K2AgIn3Se6 (C2/c): theory against experiment

Volume. Calculations give 29.87 Å³/atom with r²SCAN+rVV10, 31.02 Å³/atom with PBE0, 28.83 Å³/atom with HSE06+D3, 30.16 Å³/atom with r²SCAN+D4, 31.11 Å³/atom with hybrid DFT (HSE06), 30.66 Å³/atom with AM05, 31.82 Å³/atom with DFT (PBE), 30.05 Å³/atom with vdW-DF-cx, 29.83 Å³/atom with DFT (PBEsol), 29.88 Å³/atom with r²SCAN+D3, 28.34 Å³/atom with DFT (LDA), 30.64 Å³/atom with DFT (r2SCAN), 29.76 Å³/atom with HSEsol and 30.28 Å³/atom with optB86b-vdW. Measurements give 29.69 Å³/atom (293 K, diffraction).